Simulation summary

Experimentally, SrGa2Te4 (Cccm) has a volume of 32.54 Å³/atom (diffraction). With DFT-r2SCAN, we obtain for SrGa₂Te₄ in #66 a volume of 33.8 Å³/atom. With DFT-r2SCAN, we obtain for a neutral vacancy on the O sublattice in fersmite (calcium metaniobate) a ΔM_tot per vacancy of 0.00 μ_B. Calculations on Al₂Te₅ in #12 with r2SCAN+rVV10 yield a formation energy of -0.38 eV per atom. With DFT-HSE06, we obtain for SrPb₂Cl₆ in #58 a theoretical minimum vertical gap between the valence and conduction bands of 4.45 eV and a bandgap calculated with spin–orbit coupling (SOC) of 3.62 eV. Calculations on a La₂IrCu₃(011) slab in #59 with DFT-r2SCAN yield a vacuum work function of 3.23 eV. Calculations on HgBe₂S₃ in #43 with G₀W₀@r2SCAN (with r2SCAN's spin-orbit coupling added) yield a theoretical lowest direct G₀W₀ quasiparticle gap including SOC of 3.60 eV and a theoretical G₀W₀+SOC gap difference E_g(direct) − E_g(fundamental) of 0.00 eV. Calculations on the (10-11) surface of Ba3ZrTi2O9 in P63/mmc with DFT-r2SCAN yield a surface energy of 1.29 J/m². With r2SCAN+rVV10, we obtain for Bi₄Te₃S₃ in #160 a volume of 30.4 Å³/atom.